Cs₃NiF₇ [P4/mbm]; r²SCAN+U; mean atomic volume 19.3 Å^3/atom [experiment: volume 19.42 Å³/atom (diffraction)]
Cu₃MoO₆ [P-1]; r2SCAN; mean atomic volume 12.8 Å^3/atom
La3Co2TlSn6 [Cmmm]; r2SCAN; mean atomic volume 24.9 Å^3/atom
SrMoSiO6 [P2]; r2SCAN; mean atomic volume 15.2 Å^3/atom
Y₂Cu₂MgS₅ [C2/m]; r²SCAN+rVV10; mean atomic volume 18.3 Å^3/atom
RhVO4 [Cmcm]; r2SCAN; mean atomic volume 12.0 Å^3/atom
GdAlO₂ [P-3]; r2SCAN; mean atomic volume 12.7 Å^3/atom
ZrMnP₂S [Pbcm]; r²SCAN+rVV10; mean atomic volume 17.2 Å^3/atom
Ba₂GeO₃ [P2₁/c]; r2SCAN; mean atomic volume 19.2 Å^3/atom
ZnNiZrO4 [P4122]; r²SCAN+U; mean atomic volume 11.6 Å^3/atom
Hf₄CrC₅ [I4/m]; r2SCAN; mean atomic volume 11.9 Å^3/atom
SrTi₃Ag₅ [Pmma]; r2SCAN; mean atomic volume 20.0 Å^3/atom
Cu2MnSn3O8 [R-3m]; r²SCAN+U; mean atomic volume 12.7 Å^3/atom
Bi₆Fe₄O₁₅ [P1]; r²SCAN+U; mean atomic volume 14.6 Å^3/atom
LiMgAlIrO₆ [C2]; r2SCAN; mean atomic volume 10.9 Å^3/atom
SrSc₂SiO₆ [C2]; r2SCAN; mean atomic volume 13.2 Å^3/atom
AgTiVO5 [P-1]; r2SCAN; mean atomic volume 13.6 Å^3/atom
Sc₂VTe₅ [C2]; r²SCAN+rVV10; mean atomic volume 28.3 Å^3/atom
Ru3B4 [R-3m]; r2SCAN; mean atomic volume 9.6 Å^3/atom
Cu₂SnO₄ [I4₁/amd]; HSE06; mean atomic volume 12.1 Å^3/atom
Bi₂IrTe₅ [P-3]; r²SCAN+rVV10; mean atomic volume 33.3 Å^3/atom
GeRu₂O₅ [Pmn2₁]; r2SCAN; mean atomic volume 10.3 Å^3/atom
La₂NiO₅ [Cccm]; r²SCAN+U; mean atomic volume 12.7 Å^3/atom
In₃SbS₄ [Pnma]; r²SCAN+rVV10; mean atomic volume 25.5 Å^3/atom
Pd₂Se₃ [C2/c], non-spin-polarized; r²SCAN+rVV10; mean atomic volume 20.1 Å^3/atom
Mn2WO7 [P21/c]; r²SCAN+U+rVV10; mean atomic volume 10.0 Å^3/atom
Zr₅Al₃C₂ [Pmma]; r2SCAN; mean atomic volume 17.3 Å^3/atom
Mn₂WO₆ [P321]; r²SCAN+U; mean atomic volume 10.8 Å^3/atom
IrTeF₇ [C2]; r²SCAN+rVV10; mean atomic volume 13.3 Å^3/atom
AgCo2InTe6 [R-3m]; r²SCAN+rVV10; mean atomic volume 24.5 Å^3/atom
Ba2Y2S5 [P21/m]; HSE06; mean atomic volume 27.6 Å^3/atom
ZrMn₂Ru₃ [P-3m1]; r2SCAN; mean atomic volume 15.0 Å^3/atom